Crystal & Space group & System & Method & Remark & Result & lab value \\
\hline
gold copper silicide (Au2CuSi) & P4/mmm, #123 & - & MACE-MPA-0 (machine-learned potential) & - & lowest optical phonon at the zone centre (negative if imaginary) 43.16 cm⁻¹ & - \\
Rb2CsIrO6 & Fm-3m & - & DFT (PBEsol) & - & lowest optical phonon at the zone centre (negative if imaginary) -103.9 cm⁻¹ & - \\
indium monoselenide (InSe) & C2/m, #12 & - & vdW-DF2 & - & lowest optical phonon at the zone centre (negative if imaginary) 52.81 cm⁻¹ & - \\
In3Ga2P3As2 & R3m & - & DFT (PBEsol) & - & lowest optical phonon at the zone centre (negative if imaginary) 34.09 cm⁻¹ & - \\
Ni5Al & Cmmm & - & EAM (force field) & - & lowest optical phonon at the zone centre (negative if imaginary) 194.9 cm⁻¹ & - \\
cesium gold phosphide (Cs3Au3P2) & R-3m, #166 & - & rev-vdW-DF2 & - & lowest optical phonon at the zone centre (negative if imaginary) 36.74 cm⁻¹ & - \\
Cd2Hg2Se3Te & Pm, #6 & +1.5% biaxial strain in the (100) plane & r2SCAN meta-GGA & - & lowest optical phonon at the zone centre (negative if imaginary) 18.82 cm⁻¹ & - \\
Sr2MnSnO6 & I4/m & -2.4% biaxial strain in the (001) plane & HSE06 hybrid DFT & - & lowest optical phonon at the zone centre (negative if imaginary) 114.5 cm⁻¹ & - \\
Sb4AlNAs4 & I-4, #82 & - & r2SCAN meta-GGA & - & lowest optical phonon at the zone centre (negative if imaginary) 58.81 cm⁻¹ & - \\
CaAuLi intermetallic & Imm2, #44 & at 1.5 GPa & DFT (PBEsol) & - & lowest optical phonon at the zone centre (negative if imaginary) 53.80 cm⁻¹ & - \\
potassium calcium bismuth iodide (KCaBiI6) & P312, #149 & +0.8% biaxial strain in the (0001) plane & r2SCAN meta-GGA & - & lowest optical phonon at the zone centre (negative if imaginary) 19.26 cm⁻¹; mean electronic relative permittivity 3.845; long-wavelength refractive index (mean over directions) 1.961; birefringence (extraordinary less ordinary index) -0.127 & - \\
TiAu5 & Cmmm & at 15 GPa & EAM (force field) & - & lowest optical phonon at the zone centre (negative if imaginary) 83.85 cm⁻¹ & - \\
TiPtZnIn intermetallic & F-43m, #216 & on the lattice of TiNiZnIn & BEEF-vdW & - & lowest optical phonon at the zone centre (negative if imaginary) 125.4 cm⁻¹ & - \\
HfIrCu intermetallic & Cmcm, #63 & -0.75% biaxial strain in the (010) plane & DFT (PBEsol) & - & lowest optical phonon at the zone centre (negative if imaginary) 85.45 cm⁻¹ & - \\
SrIn2Se4 & I422 & - & WC & - & lowest optical phonon at the zone centre (negative if imaginary) 42.31 cm⁻¹ & - \\
BeCd2S3 & Cmc21 & - & r2SCAN meta-GGA & - & lowest optical phonon at the zone centre (negative if imaginary) 54.08 cm⁻¹; mean electronic relative permittivity 5.365; long-wavelength refractive index (mean over directions) 2.316 & - \\
gray As & R-3m & -1% uniaxial strain along [11-20] & rVV10 & - & lowest optical phonon at the zone centre (negative if imaginary) 182.1 cm⁻¹ & - \\
Ga3InTe3S & P3m1, #156 & -2% biaxial strain in the (0001) plane & PET-OMAD-S+D3(BJ) (machine-learned potential) & - & lowest optical phonon at the zone centre (negative if imaginary) 23.29 cm⁻¹ & - \\
Ga3InP2As2 & P3m1, #156 & at 4 GPa & DFT-LDA & - & lowest optical phonon at the zone centre (negative if imaginary) 42.37 cm⁻¹ & - \\
PbV2O6 & C2/m & - & r2SCAN meta-GGA & - & lowest optical phonon at the zone centre (negative if imaginary) 48.88 cm⁻¹ & - \\
diyttrium carbide electride & - & +1.6% biaxial strain in the (0001) plane, other dimensions held & HSE06 hybrid DFT & - & lowest optical phonon at the zone centre (negative if imaginary) 123.5 cm⁻¹ & - \\
TaRhPt2 intermetallic & P4/mmm, #123 & - & DFT (PBEsol) & - & lowest optical phonon at the zone centre (negative if imaginary) 96.48 cm⁻¹; resistivity from phonons at 300 K (in the basal plane) 14.10 μΩ cm; resistivity from phonons at 300 K (along c) 9.577 μΩ cm; electron-phonon coupling constant λ 0.104; electrons' mean free path at 300 K 52.76 nm & - \\
Lu2MnCo2 & Immm & on the lattice of Y2MnCo2 & r2SCAN meta-GGA & doubtful & lowest optical phonon at the zone centre (negative if imaginary) 60.95 cm⁻¹ & - \\
W2SSe3 & P-1 & - & r2SCAN+rVV10 & - & lowest optical phonon at the zone centre (negative if imaginary) 105.7 cm⁻¹ & - \\
V3TaGe2C2 & P3m1, #156 & - & DFT (PBEsol) & - & lowest optical phonon at the zone centre (negative if imaginary) 97.38 cm⁻¹; resistivity from phonons at 300 K (in the basal plane) 21.26 μΩ cm; resistivity from phonons at 300 K (along c) 39.80 μΩ cm; electron-phonon coupling constant λ 0.417; electrons' mean free path at 300 K 5.190 nm & - \\
Al2In2P3Sb & R3m, #160 & - & HSE06 hybrid DFT & - & lowest optical phonon at the zone centre (negative if imaginary) 45.92 cm⁻¹ & - \\
hexagonal Mn3Ge & - & -2.25% uniaxial strain along [0001] & HISS & doubtful & lowest optical phonon at the zone centre (negative if imaginary) 81.51 cm⁻¹ & - \\
thortveitite-type scandium disilicate & - & at 6 GPa & DFT (PBEsol) & - & lowest optical phonon at the zone centre (negative if imaginary) 135.8 cm⁻¹; mean lattice thermal conductivity at 300 K 7.710 W/(m K); mean lattice thermal conductivity at 300 K with a single isotope of each element 7.720 W/(m K) & Sc2Si2O7 (C2/m) at ambient pressure: thermal conductivity = 9.3 W/(m K) (polycrystal, 295 K, steady-state thermoreflectance) \\
CuLi4NBrCl & Imm2, #44 & -1% biaxial strain in the (010) plane & r2SCAN meta-GGA & - & lowest optical phonon at the zone centre (negative if imaginary) 88.46 cm⁻¹; mean electronic relative permittivity 4.153; long-wavelength refractive index (mean over directions) 2.038 & - \\
lanthanum magnesium silicide (LaMgSi) & I41md, #109 & - & DFT (PBEsol) & - & lowest optical phonon at the zone centre (negative if imaginary) 79.57 cm⁻¹ & - \\
ScPdAuZn intermetallic & F-43m, #216 & - & MACE-MPA-0 (machine-learned potential) & - & lowest optical phonon at the zone centre (negative if imaginary) 80.14 cm⁻¹ & - \\
Al2SiTe & I-42d, #122 & - & PBE0 & - & lowest optical phonon at the zone centre (negative if imaginary) 80.63 cm⁻¹ & - \\